Crystal & Symmetry & System & Functional & Remark & Result & expt. \\
\hline
scheelite-type silver pertechnetate & - & +3% [001] uniaxial strain & r²SCAN & doubtful & hole mass (harmonic mean over directions) 2.107 m_e & - \\
AlBN$_2$ & #187 & - & rev-vdW-DF2 & - & lattice constant a 2.874 Å; lattice constant c 7.422 Å; density 2.059 g/cm³; mean distance to the nearest neighbour 1.659 Å & - \\
InSc$_2$YN$_4$ & #119 & +0.8% [110] uniaxial strain & PBEsol & - & lattice constant a 4.644 Å; lattice constant c 9.220 Å; density 5.840 g/cm³; mean distance to the nearest neighbour 2.240 Å; shortest distance from Y to its first shell of neighbours 2.324 Å; longest distance from Y to its first shell of neighbours 2.384 Å & - \\
HfSn2SiO8 & Pmmm & +1% biaxial strain in the (001) plane & rSCAN & - & hole mass (harmonic mean over directions) 2.041 m_e & - \\
manganese(III) chloride & #153 & - & rVV10 & not the ground state; without LO-TO splitting & highest zone-center phonon frequency 357 cm⁻¹ & - \\
ZrSi2-type hafnium disilicide & - & - & PBE & - & volume 16 Å³ per atom & volume 16.23 Å³/atom (diffraction) \\
Co$_7$Cu & #123 & (001) plane strained biaxially by -0.5% & MEAM (force field) & - & energy relative to the unstrained cell 0.448 meV/atom; mean in-plane stress, positive in tension -1.294 GPa & - \\
AlSi$_2$TaO$_8$ & #119 & - & HSEsol & - & computed smallest direct gap 6.140 eV & - \\